Calculated properties

Ga5AlP2As4 [R3], +2.4% uniaxial strain along [1-100]; HSE06; min. optical phonon freq. at Γ (imag. as negative): 68.26 cm-1
LaCu2InO4 [P-3m1], -1.5% biaxial strain in the (0001) plane; HISS+SOC; atomic volume: 15.5 Å³ per atom
Ti2AlC MAX phase; PET-OMat-S (machine-learned potential); atomic volume: 14.0 Å³ per atom
LaYCu2O4 [P-3m1]; PBEsol (remark: without LO-TO splitting); ω_max(Γ): 718 cm-1
TaAgPtPd [I-4m2]; r2SCAN; formation energy: -0.25 eV/atom
SrAg2S2 [P-3m1]; r2SCAN; reciprocal of the direction-averaged inverse hole effective mass: 0.440 mₑ
CsRb3S2 [P-4m2]; LDA; calculated band-gap energy: 1.59 eV
zirconium orthogermanate [I4_1/amd]; PBEsol; calculated band-gap energy: 4.27 eV
K2Li2ZrTe4 [C222]; PBEsol; B0: 14 GPa
W2NbC2Si [Amm2]; r2SCAN; atomic volume: 12.6 Å³ per atom
Mg4La2ZnHg3 [Amm2]; r2SCAN (remark: doubtful: the cell and its end members may not have kept one structure); Mg2LaZn2–Mg2LaHg2 mixing energy (I4/mmm endmembers as reference): -1.205 meV/atom
BaCaGa [P4/nmm]; PBEsol (remark: doubtful); room-temperature resistivity: 36.7 μΩ-cm
HfW2C2 [C2/m]; r2SCAN; calculated band-gap energy: 0.00 eV
LiC2N3 [Cmcm]; r2SCAN+D3(BJ) (remark: without LO-TO splitting); ω_max(Γ): 2367 cm-1
Cd3MgS2Te2 [R3m]; r2SCAN; formation energy: -0.80 eV/atom
B33 HfNi [Cmcm]; HSE06 (remark: doubtful: it includes the strain energy of another functional's geometry); formation energy: -0.48 eV/atom [observed: formation enthalpy -96.7 kJ/mol (by direct synthesis calorimetry)]
Co2Pt8ZnCd [I4/mmm], at 15 GPa; PBEsol; electronic DOS in a window of about ±0.4 eV centered on the Fermi energy: 0.795 states/eV per atom; spin polarization ratio near the Fermi energy: -22.22 %; highest spin moment of any atom: 1.918 Bohr magnetons
Hf2TaNbGe2 [P-4m2]; HISS+SOC; calculated band-gap energy: 0.00 eV
Y4Sc [I4/m]; HSE06; calculated band-gap energy: 0.00 eV
SnGe6Si [I-4], +3% biaxial strain in the (001) plane, other dimensions held; SevenNet-0 (machine-learned potential) (remark: without LO-TO splitting); ω_max(Γ): 284 cm-1
TaNi [P4/nmm], -0.75% biaxial strain in the (001) plane; PET-MAD-S 1.6 (machine-learned potential); atomic volume: 14.1 Å³ per atom
CoNi3Te8 [R-3]; OFR2; electronic DOS in a window of about ±0.4 eV centered on the Fermi energy: 0.631 states/eV per atom
MgZnCuInS4 [I-4], +4.5% shear strain between [001] and [110]; HSE06; calculated band-gap energy: 2.18 eV
gallia [Pnma]; SevenNet-0+D3(BJ) (machine-learned potential); atomic volume: 11.5 Å³ per atom [observed: Ga2O3 (C2/m): volume 10.44 Å³/atom (273 K, diffraction)]
SnCd3SSe3 [R3m]; r2SCAN; atomic volume: 23.3 Å³ per atom
Mg4ZnO5 [I4/m]; PET-MAD-S 1.6 (machine-learned potential); VRH shear modulus G: 121.4 GPa; aggregate Young's modulus Y (VRH): 291.6 GPa; single-crystal elastic constant C11: 303.0 GPa; single-crystal elastic constant C12: 81.79 GPa; single-crystal elastic constant C13: 99.03 GPa; single-crystal elastic constant C33: 296.9 GPa
wurtzite aluminium antimonide [P6_3mc]; LDA; calculated band-gap energy: 0.93 eV [observed: AlSb (zincblende, F-43m): band gap 1.58 eV (300 K)]
CdV2O6 [C2/m]; PBEsol; formation energy: -2.16 eV/atom
TiPt2In [Fm-3m]; GAM; atomic volume: 17.2 Å³ per atom
Rb2NaRhH6 [P-3m1]; DD-RSH-CAM; calculated band-gap energy: 6.39 eV
Au5AgAl [P4/mmm]; PET-OMAD-S (machine-learned potential); VRH shear modulus G: 22.26 GPa; aggregate Young's modulus Y (VRH): 63.24 GPa; single-crystal elastic constant C11: 156.4 GPa; single-crystal elastic constant C12: 114.3 GPa; single-crystal elastic constant C13: 127.3 GPa; single-crystal elastic constant C33: 146.7 GPa
Tl2PdHgCl6 [C2/m]; r2SCAN; total (electronic + ionic) dielectric constant: 11.2